## gallium phosphide GaP, lattice parameters set to GaAs values
MACE-MPA-0 (machine-learned potential) results
shear modulus (Hill average): 36.23 GPa
Young's modulus (Hill average): 84.59 GPa
elastic constant C11: 83.77 GPa
elastic constant C12: 21.68 GPa
elastic constant C44: 40.17 GPa
Poisson's ratio (Hill average): 0.167
observed: unstrained GaP (F-43m): shear modulus = 55.3 GPa (isotropic average of measured elastic constants), Young's modulus = 140 GPa, C11 = 141.2 GPa (single crystal, 300 K), C12 = 62.53 GPa (single crystal, 300 K), Poisson's ratio = 0.305 (298 K); unstrained GaP (cubic, F-43m): C44 = 70.3 GPa

## monoclinic tantalum niobium selenide TaNbSe$_3$ (No. 11)
RPBE results
calculated band gap: 0.00 eV

## tetragonal barium titanium ruthenium oxide Ba$_2$TiRuO$_6$ (No. 123)
PBEsol results
magnetic moment: 0.07 μB/atom

## orthorhombic barium titanium lead oxide Ba$_2$TiPbO$_6$ (No. 38), ε$_{biax}$ = +1.2% in the (100) plane
PBE results
electron effective mass: 0.70 m_e

## orthorhombic sodium iron manganese oxide NaFeMnO$_4$ (No. 74), +1.5% axial strain along [001] at fixed cross-section
PBE results
magnetic moment: 0.26 μB/atom

## BaIn2Te4, sheet
PBEsol results
hole mass (harmonic mean over directions): 0.315 m_e

## tetragonal zinc tin oxide ZnSnO$_2$ (No. 99), under 2 GPa
PBE+D3 results
lowest optical phonon at the zone centre (negative if imaginary): 145.7 cm⁻¹

## tetragonal perovskite BaTiO$_3$
PBE results
volume: 13.5 Å³/atom
observed: volume = 12.85 Å³/atom (diffraction)